Computed values

Calculations on ZrAl<sub>5</sub>C<sub>4</sub> (space group P3m1, No. 156) with MS1 yield an average DOS within approximately ±0.2 eV of the Fermi level of 0.280 states/eV per atom.

With rVV10, we obtain for C<sub>10</sub>H<sub>8</sub>I<sub>2</sub>N<sub>2</sub>Pt (space group C2/c, No. 15) (pressure: 6 GPa) a mean atomic volume of 10.5 Å3/atom. Experiment gives C10H8I2N2Pt (C2/c) at ambient pressure a volume of 13.24 Å³/atom (295 K, diffraction).

With r2SCAN meta-GGA, we obtain for cuprous oxide (space group Imma, No. 74) (under biaxial strain of +1% in the (010) plane) a lattice parameter along the a axis of 6.685 Å, a lattice parameter b of 7.457 Å, a c-axis lattice parameter of 3.183 Å, a calculated density of 5.990 g/cm^3, a mean nearest-neighbour distance of 1.861 Å and a shortest O–X distance (X in the first shell) of 1.859 Å. In the lab, unstrained Cu2O (Pn-3m) shows a density of 6 g/cm³ (293 to 298 K).

With r2SCAN+D3(BJ), we obtain for CdBiI (space group P2<sub>1</sub>/m, No. 11) a formation energy per atom of -0.44 eV per atom.

With EAM (force field), we obtain for Co<sub>3</sub>Pd<sub>2</sub> (space group P-3m1, No. 164) an arithmetic mean of the Voigt and Reuss shear moduli of 59.32 GPa, an aggregate Young's modulus Y (VRH) of 160.8 GPa, a C<sub>11</sub> of 270.6 GPa, a C<sub>12</sub> of 161.5 GPa, a C<sub>13</sub> of 127.1 GPa and a C<sub>33</sub> of 297.1 GPa.

Calculations on Cu<sub>6</sub>BiSn (space group P-6m2, No. 187) with HSE06 hybrid DFT yield an average DOS within approximately ±0.2 eV of the Fermi level of 0.209 states/eV per atom.

With PET-OMat-S+D3(BJ) (machine-learned potential), we obtain for Sc<sub>4</sub>S<sub>2</sub>TeSeCl<sub>4</sub> (space group Cm, No. 8) a bulk elastic modulus of 26 GPa.

Calculations on rhombohedral bismuth (space group R-3m, No. 166) (under biaxial strain of +1% in the (10-10) plane) with WC yield an average DOS within approximately ±0.2 eV of the Fermi level of 0.128 states/eV per atom, a strain energy per atom of 1.248 meV per atom and an average in-plane stress (tensile positive) of 0.555 GPa.